Calculated properties

| Formula | Space group | Case | Method | Remark | Result | measured |
|---|---|---|---|---|---|---|
| In4NPAs2 | Cm | +1.6% biaxial strain in the (001) plane | DFT (PBEsol) | - | lattice constant a 15.24 Å; lattice constant b 4.134 Å; lattice constant c 6.982 Å; density 5.614 g/cm³; mean distance to the nearest neighbour 2.393 Å; shortest distance from As to its first shell of neighbours 2.568 Å | - |
| Hf3Nb5N8 | Fmm2 | -3% biaxial strain in the (001) plane | DFT (PBEsol) | - | longest distance from N to its first shell of neighbours 2.220 Å; strain normal to the (001) plane 2.031 % | - |
| lead iron niobium oxide Pb2FeNbO6 | P4/mmm | +2% uniaxial strain along [001] | DFT (PBE) | not the ground state | volume 13.2 Å³/atom | - |
| rhenium tungsten molybdenum oxide ReWMo2O12 | I4mm | -1.2% uniaxial strain along [001] | SCAN | - | density of states within about 0.4 eV of the Fermi level 0.136 states/eV per atom | - |
| Ga3Al3As5P | P3m1 | - | DFT (PBE) | - | density 4.154 g/cm³; mean distance to the nearest neighbour 2.456 Å; lattice constant a 4.021 Å; lattice constant c 19.86 Å; mean distance from the As site to its 4 nearest neighbours 2.477 Å | - |
| CSn9 | I-4 | - | r2SCAN meta-GGA | - | density of states within about 0.2 eV of the Fermi level 0.021 states/eV per atom | - |
| TiNi (nitinol) | P4/nmm | +1% biaxial strain in the (001) plane | optB86b-vdW | - | volume 13.5 Å³/atom | unstrained TiNi (P21/m): volume 13.70 Å³/atom (diffraction) |
| MgGe2O4 | Imma | - | PBE0@PBE | - | theoretical band gap 2.73 eV | - |
| beta-Ga2O3 | C2/m | - | DFT (PBEsol) | - | theoretical band gap 2.23 eV | band gap 4.9 eV (bulk) |
| 2H delafossite silver indium oxide | - | -3% biaxial strain in the (0001) plane | DFT (PBE) | - | volume 14.7 Å³/atom | unstrained AgInO2 (R-3m): volume 14.63 Å³/atom (diffraction) |
| titanium platinum sulfide TiPtS4 | P2/m | at 1.5 GPa | PBE+D3(BJ) | without LO-TO splitting | top optical phonon 345 cm-1 | - |
| inverse perovskite Ti3AlN | - | - | PET-MAD-S 1.6 (machine-learned potential) | - | energy of formation -1.07 eV/atom | - |
| Ni2Cu3 intermetallic | C2/m | - | DFT (PBEsol) | - | volume 11.0 Å³/atom | - |
| ordered Cd0.5Zn0.5S0.75Se0.25 | P3m1 | -1.5% biaxial strain in the (0001) plane | Stillinger-Weber (force field) | - | energy relative to the unstrained cell 4.589 meV/atom; mean in-plane stress, positive in tension -2.176 GPa | - |
| LiLaGeP2 | Pmmm | - | SevenNet-0 (machine-learned potential) | - | volume 19.9 Å³/atom | - |
| IrCo intermetallic | R-3m | -2.4% biaxial strain in the (0001) plane | DFT (PBEsol) | - | strain normal to the (0001) plane 1.202 % | - |